At the DFT (r2SCAN) level, rhombohedral Ti3Si4C7 in R3m (-1% (10-10) biaxial strain) (remark: without LO-TO splitting) shows a top zone-centre optical mode of 887 cm^-1. According to DFT (r2SCAN), ZrCuAg in I4mm has a formation energy of 0.0 eV per atom. Experimentally, Au (P63/mmc) has a volume of 17.77 Å³/atom (diffraction). According to EAM (force field), 2H-Au has an atomic volume of 17 Å³/atom. At the DFT (r2SCAN) level, hexagonal AgSrSb in P63mc (at the lattice parameters of CaAgSb) shows a calculated bandgap energy of 0.2 eV. In experiments on unstrained Pd (Fm-3m), the resistivity is 10.7 μΩ cm (291 K, conductivity). In experiments on unstrained Pd (fcc, Fm-3m), the resistivity is 10.5 μΩ cm (273 K, conductivity). According to DFT (r2SCAN), Pd in Fm-3m (+1.6% uniaxial strain along [111], other dimensions held) has a ρ_ab (phonon-limited, 300 K) of 9.941 μΩ cm, a c-axis electron-phonon resistivity at 300 K of 10.43 μΩ cm, a λ_e-ph of 0.400 and a 300 K electron mean free path of 7.430 nm. According to PET-OMAD-S (machine-learned potential), tetragonal Ir3CuAl8 in P422 has an isotropic shear modulus μ (Hill approximation) of 46.23 GPa, a Young's modulus E in the Hill approximation of 115.6 GPa, a highest phonon frequency at q = 0 for the cell used in the calculation of 399.5 cm^-1 and a Poisson's ratio (Voigt–Reuss–Hill average) of 0.251. At the DFT (r2SCAN) level, monoclinic ordered In0.25Ga0.25Al0.5Sb0.5As0.5 in Cm (remark: doubtful) shows an effective mass of electrons of 0.16 m0. At the MACE-MPA-0 (machine-learned potential) level, tetragonal GaTiZr4 in P4/mmm (remark: doubtful: it relaxed to a cell whose proportions differ from the given one's by over 8%) shows an isotropic shear modulus μ (Hill approximation) of 25.56 GPa, a Young's modulus E in the Hill approximation of 70.85 GPa, a C11 of 134.3 GPa, a C12 of 72.70 GPa, a C13 of 102.0 GPa and a C33 of 114.1 GPa. At the DFT (PBEsol) level, tetragonal CrMo2W in P4/mmm shows a DOS within ~0.2 eV of E_F of 0.629 states/eV per atom, a Fermi-surface average of v_F of 4.336 10⁵ m/s, an isotropic shear modulus μ (Hill approximation) of 123.7 GPa, a Young's modulus E in the Hill approximation of 324.3 GPa, a C11 of 502.3 GPa and a C12 of 168.5 GPa. In the lab, unstrained GaMnGe (P4/nmm) shows a net moment of 0.553 μB/atom (at 4.2 K, from the saturation magnetisation). At the BEEF-vdW level, tetragonal GaMnGe in P4/nmm (uniaxially strained by -1.6% along [100]) shows a magnetic moment per atom of 0.7 μ_B/atom. According to r²SCAN+D4, monoclinic Cu2MgSiSSe3 in Cm (remark: doubtful: it includes the strain energy of another functional's geometry) has a formation energy of -0.7 eV per atom. According to DFT (r2SCAN), hexagonal KGeP in P63mc has a harmonic average of the effective mass of holes over crystal directions of 0.400 m0. According to DFT (r2SCAN), cubic RhMoNbTa in F-43m has an atomic volume of 16 Å³/atom. At the DFT (PBEsol) level, trigonal MoRuNb in P3m1 shows an atomic volume of 15 Å³/atom. According to HSE03, B2 PdMn in Pm-3m (remark: not the ground state; without LO-TO splitting) has a top zone-centre optical mode of 195 cm^-1. According to rVV10, trigonal Pt2ZrS2Se4 in P3m1 (remark: without LO-TO splitting) has a top zone-centre optical mode of 301 cm^-1.